DFT results

TaCo2B2 (I4/mmm), -2.25% biaxial strain in the (110) plane by DFT-PBEsol -> density of states within about 0.2 eV of the Fermi level 0.543 states/eV per atom, energy relative to the unstrained cell 22.16 meV/atom, mean in-plane stress, positive in tension -17.51 GPa
hexagonal B$_2$CaPt$_6$ (P6/mmm, #191) by DFT-HSE06 -> density of states within about 0.2 eV of the Fermi level 0.228 states/eV per atom
PbMn2O6 (P-31m) by SOGGA (remark: not the ground state) -> density of states within about 0.2 eV of the Fermi level 0.368 states/eV per atom, spin polarisation near the Fermi level 66.37 %, largest spin moment on one atom 2.572 μB
tetragonal AlMnV (I4mm, #107) by DFT (LDA) -> density of states within about 0.2 eV of the Fermi level 0.899 states/eV per atom, mean Fermi velocity 2.333 10⁵ m/s
tetragonal CuLi$_5$ (P4/mmm, #123) by DFT-HSE06 -> density of states within about 0.2 eV of the Fermi level 0.373 states/eV per atom
tetragonal MoTaW$_3$ (I4mm, #107) by DFT-HSE06 -> density of states within about 0.2 eV of the Fermi level 0.244 states/eV per atom
orthorhombic CN$_3$VW$_3$ (Amm2, #38) by DFT-PBEsol -> density of states within about 0.2 eV of the Fermi level 0.409 states/eV per atom, shear modulus (Hill average) 243.9 GPa, Young's modulus (Hill average) 605.5 GPa, Poisson's ratio (Hill average) 0.241, longitudinal speed of sound in a polycrystal 7.142 km/s, transverse speed of sound in a polycrystal 4.171 km/s
TaGe (Pnma) by WC -> density of states within about 0.2 eV of the Fermi level 0.708 states/eV per atom
tetragonal AlLaPt$_2$Ti (I$\bar{4}$m2, #119), at the lattice parameters of SrTiPt$_2$Al by WC -> density of states within about 0.2 eV of the Fermi level 1.095 states/eV per atom
tetragonal Bi$_3$GaMn$_2$ (P$\bar{4}$m2, #115) by DFT-HSE06 -> density of states within about 0.2 eV of the Fermi level 0.451 states/eV per atom, spin polarisation near the Fermi level -23.38 %, largest spin moment on one atom 4.484 μB
tetragonal CeMgSn (I4/mmm, #139), +1% (100) biaxial strain by DFT-r2SCAN -> density of states within about 0.2 eV of the Fermi level 0.493 states/eV per atom, spin polarisation near the Fermi level 44.94 %, largest spin moment on one atom 1.053 μB, energy relative to the unstrained cell 1.729 meV/atom, mean in-plane stress, positive in tension 0.982 GPa; vs observed: unstrained CeMgSn (Pnma): ordered moment = 1.45 μB (for Ce, 2 K, neutron powder diffraction)
orthorhombic CaGaSi (Imma, #74) by rVV10 -> density of states within about 0.2 eV of the Fermi level 0.357 states/eV per atom